Na10EuSn12 (I-43m): theory against experiment

Lattice constant a: calculated: PBE+U 11.33 Å | expt.: 11.219 Å (diffraction)
Volume: calculated: r²SCAN 30.81 Å³/atom; PBE+U 31.61 Å³/atom | expt.: 30.70 Å³/atom (diffraction)